Simulation summary

- CrBS3 [#167]: PBE theoretical band-gap energy 0.12 eV
- Ir3Ca2Si [#166]: r²SCAN theoretical band-gap energy 0.00 eV
- HgSrGe [#186]: PBE theoretical band-gap energy 0.00 eV
- MoCu2Te4 [#121]: HSE06 theoretical band-gap energy 0.80 eV
- Li2FeH6 [Imm2]: HSE06 theoretical band-gap energy 3.52 eV
- HgAg2I4 [#111]: HSE06 theoretical band-gap energy 2.03 eV [measured: HgAg2I4 (I-4): band gap = 2.45 eV (nanostructure, diffuse reflectance)]
- Zn5K3Cs2As5 [#187]: HSE06 theoretical band-gap energy 1.17 eV
- RaBaHf2O6 [P4/mmm]: DD-r²SCANH with spin-orbit coupling theoretical band-gap energy 6.05 eV
- HgCs2GeTe4 [#121]: HSE06 theoretical band-gap energy 1.19 eV
- BPO4 [#13]: GW (G₀W₀@r²SCAN) theoretical band-gap energy 11.01 eV
- Mg4SiTe6 [#9]: r²SCANh theoretical band-gap energy 1.59 eV
- CsGeI3 [R3m]: HSE06 theoretical band-gap energy 1.09 eV [measured: band gap = 1.63 eV]
- LuTlSe2 [#194]: HSE06 theoretical band-gap energy 1.38 eV
- Cs2KAuF6 [P4/mmm]: HSE06 theoretical band-gap energy 2.30 eV
- P2O5 [#199]: r²SCAN theoretical band-gap energy 6.39 eV [measured: P2O5 (amorphous): optical gap = 8.6 eV (UV absorption edge)]
- Tl2TeBr2Cl4 [#87]: HSE06 theoretical band-gap energy 2.89 eV
- Ge2H6BrCl [#26]: HSE06 theoretical band-gap energy 5.51 eV
- CoNa2O3 [#63]: HSE06 theoretical band-gap energy 3.06 eV
- B1 RbF: HSE06 theoretical band-gap energy 7.64 eV [measured: band gap = 10.3 eV]
- Ba2SiS4 [#62]: DD-r²SCANH with spin-orbit coupling theoretical band-gap energy 4.86 eV
- Ir4DyB4 [#86]: PBE (remark: 4f levels left out) theoretical band-gap energy 0.00 eV
- WHfIn2O8 [#3]: r²SCANh theoretical band-gap energy 4.11 eV
- PdTlNaF6 [#163]: r²SCAN theoretical band-gap energy 1.69 eV
- Cs3SbO3 [P63]: r²SCAN+rVV10 theoretical band-gap energy 2.33 eV